## AlScMgO4 [P2/m, no. 10]
a learned potential, at 300 K with vibrations, on a structure that the potential relaxed and DFT didn't results
volume at 300 K with vibrations by a learned potential: 10.75 Å³ per atom

## monoclinic K2TeBr6
a learned potential, at 300 K with vibrations, on a structure that the potential relaxed and DFT didn't results
volume at 300 K with vibrations by a learned potential: 33.59 Å³ per atom
experiment: volume = 33.61 Å³/atom (diffraction)

## orthorhombic ZrCaO3 [Pnma, no. 62]
a learned potential, at 300 K with vibrations, on a structure that the potential relaxed and DFT didn't results
volume at 300 K with vibrations by a learned potential: 12.92 Å³ per atom
experiment: volume = 12.87 Å³/atom (diffraction)

## Mn2FeNbO6 [R3]
a learned potential, at 300 K with vibrations, on a structure that the potential relaxed and DFT didn't results
volume at 300 K with vibrations by a learned potential: 11.12 Å³ per atom